DFT results

| crystal | space group | method | volume [Å3/atom] | experiment |
|---|---|---|---|---|
| ilmenite-type sodium niobium oxide | R3̄ | r²SCAN | 12.8 | volume 12.83 Å³/atom (diffraction) |
| LiPdGa | Pnma | r²SCAN | 14.0 | - |
| Ti₂SbP | P6₃/mmc | r²SCAN | 18.0 | - |
| Mg₄As₂Se | Fd3̄m | r²SCAN+rVV10 | 24.3 | - |
| SiPCl | Pmn2₁ | r²SCAN+rVV10 | 22.7 | - |
| Lu2Se2ClF | Cmcm | rev-vdW-DF2 | 24.0 | - |
| BaAlSn | P3m1 | r²SCAN | 32.6 | - |
| Ba₂Pb | Pnma | r²SCAN+rVV10 | 44.0 | - |